Simulation summary

Crystal; Symmetry; Case; Theory; Remark; Result; experimental value
CsCl-type SrTe; Pm-3m; -; HSE06; -; calculated smallest direct gap 1.078 eV; SrTe (Fm-3m): smallest direct gap 3.6 eV (optical spectroscopy)
aluminium orthovanadate (AlVO4); F-43m, no. 216; (001) plane strained biaxially by -1%; HSE06; -; "calculated smallest direct gap 5.305 eV; energy relative to the unstrained cell 1.040 meV/atom; mean in-plane stress, positive in tension -0.802 GPa"; -
diyttrium triselenide (Y2Se3); P-3m1, no. 164; -; HSE12; -; calculated smallest direct gap 2.552 eV; -
Sn2BiSbTe5; R3m, no. 160; -; rVV10; doubtful: the gap is so narrow that the bands may be crossed or inverted; calculated smallest direct gap 0.195 eV; -